DFT results

## ordered Cs0.5Na0.5F (space group R-3m), (11-20) surface plane, 9.5 Å film
HSEsol results
ionization energy: 6.91 eV

## β-gallium oxide (space group C2/m), (100) surface plane, 18.2 Å film
DFT-PBE results
surface energy: 0.47 J/m2

## ordered Cd0.2Zn0.8S (space group Cm), Cd_Zn[0] defect (site 1 of 4), 30-atom cell, from the pure elements
PBEsol+D3 results
remark: doubtful: it includes the strain energy of another functional's geometry
defect formation energy: 0.28 eV

## WSSe (space group R3m), 2D sheet, 1 layer
PBE+rVV10L results
remark: doubtful
electron affinity: 3.29 eV

## ZrSn2GeSi2N8 (space group Pm)
DFT-PBE results
remark: doubtful
hole mass (harmonic mean over directions): 7.672 m_e

## ordered AlAs0.5Sb0.5 (space group P-4m2), Te_As defect, 1 in 8
DFT-PBE results
substitution energy: 0.98 eV

## MgO (space group Fm-3m), (110) surface, 14.9 Å film
DFT-r2SCAN results
ionization energy: 4.83 eV
observed: MgO (Fm-3m): ionisation energy = 6.7 eV (MIES)

## ScAlN2 (space group Cm)
DFT-r2SCAN results
lattice constant a: 10.04 Å
lattice constant b: 3.021 Å
lattice constant c: 8.684 Å

## InGaBP3 (space group P3m1), (11-20) surface plane, 7.5 Å film
DFT-PBEsol results
ionization energy: 5.14 eV

## CuC2N2S2 (space group P-1), sheet, 1 layer
DFT-HSE06 results
remark: not the ground state
net moment: 0.14 μB/atom

## yttrium orthoaluminate (space group R32), Y_Al[0] defect, 40-atom cell, from the pure elements
SevenNet-0+D3(BJ) (machine-learned potential) results
defect formation energy: -1.48 eV

## ordered Hf0.5Zr0.5S2 (space group P21/m), Sb_Zr defect, 1 in 4
PET-OMat-S (machine-learned potential) results
substitution energy: 4.66 eV

## HfZrO4 (space group P-4m2), neutral Hf vacancy, 24-atom cell
B3LYP results
theoretical widest gap near the Fermi level: 2.928 eV
theoretical gap between filled and empty levels: 2.205 eV
net spin moment of the cell: 4 μB
largest spin moment on one atom: 0.682 μB

## ordered Mg0.5Zn0.5O (space group P4/mmm), (110) surface plane, 8.5 Å film
PBEsol+D3(BJ) results
surface energy: 1.55 J/m2

## Sb2S2BrI, Se_I defect in a sheet, 25% Se
LAK results
net spin moment of the cell: 1 μB
largest spin moment on one atom: 0.210 μB

## Mg3HgZn4S8 (space group R3m)
PET-OMAD-S (machine-learned potential) results
elastic Debye temperature: 294.5 K

## titanium monosilicide (space group Cmmm), Ge_Si defect, under +1.2% of biaxial strain in the (100) plane, 25% Ge
DFT-PBE results
density of states within about 0.4 eV of the Fermi level: 0.597 states/eV per atom

## HfZr2NbN4 (space group P-6m2), B substituting for N (next to 3 Nb and 3 Zr), 1 in 16
DFT-PBEsol results
substitution energy: 2.19 eV

## tantalum carbide (space group P63mc)
DFT-PBEsol results
lattice constant a: 3.398 Å
lattice constant c: 11.00 Å

## ordered Sb2Se1.5Te1.5 (space group Cm), 2D sheet, 2 layers
r²SCAN+D3(BJ) results
remark: doubtful
ionization energy: 4.77 eV

## Al3NO3 (space group R-3m), N_i[0] defect, 28-atom cell
DFT-PBEsol results
theoretical widest gap near the Fermi level: 0.950 eV
theoretical gap between filled and empty levels: 0.950 eV

## Ti3Nb2N5 (space group Immm), (001) surface plane, 15.2 Å film
r²SCAN+rVV10 results
theoretical band gap: 0.00 eV

## zinc diphosphide (space group I4122)
HSE03 results
theoretical band gap: 1.55 eV
observed: ZnP2 (P41212): band gap = 2.21 eV (optical spectra)

## KYS2 (space group R-3m), (11-20) surface, 4.1 Å film
HSE06@PBE results
theoretical smallest direct gap: 4.084 eV